crystal, space group, functional, energy of formation [eV per atom], expt.
Li5Mn3N6, P31m, r2SCAN meta-GGA, -0.5, -
Cs2ThCl6 (cesium thorium chloride), No. 225, r2SCAN meta-GGA, -2.5, "Cs2ThCl6 (P-3m1): formation enthalpy -2128 kJ/mol (298 K, solution calorimetry in hydrochloric acid)"
Li2LuScO4 (lithium lutetium scandium oxide), No. 119, r2SCAN meta-GGA, -3.2, -
NaFe5O8, R3m, r²SCAN+U, -1.7, -
Ac2ZnHfO6 (actinium zinc hafnium oxide), No. 87, r2SCAN meta-GGA, -3.3, -
MgMnSi, P4/nmm, r2SCAN meta-GGA, -0.2, -
TiCuSb (titanium copper antimonide), No. 63, r2SCAN meta-GGA, -0.2, -
HfNi5, F-43m, r2SCAN meta-GGA, -0.3, -
Ga4SiSe2, No. 160, DFT (PBE), -0.2, -
MnCo4Al3, Im-3m, r²SCAN+rVV10, -0.4, -
LiErS2 (lithium erbium sulfide), No. 186, r2SCAN meta-GGA, -2.1, -
Fe2TiAl, P4/mmm, r2SCAN meta-GGA, -0.3, -
half-Heusler TiRuSb, -, r2SCAN meta-GGA, -0.5, -
H2SeO4, No. 19, r²SCAN+D4, -0.8, "formation enthalpy -538.1 kJ/mol (orthorhombic, 298.15 K)"
BeMn2N3 (beryllium manganese nitride), No. 119, r²SCAN+rVV10, -0.6, -
CsAuBr4 (cesium gold bromide), No. 15, r²SCAN+rVV10, -0.9, -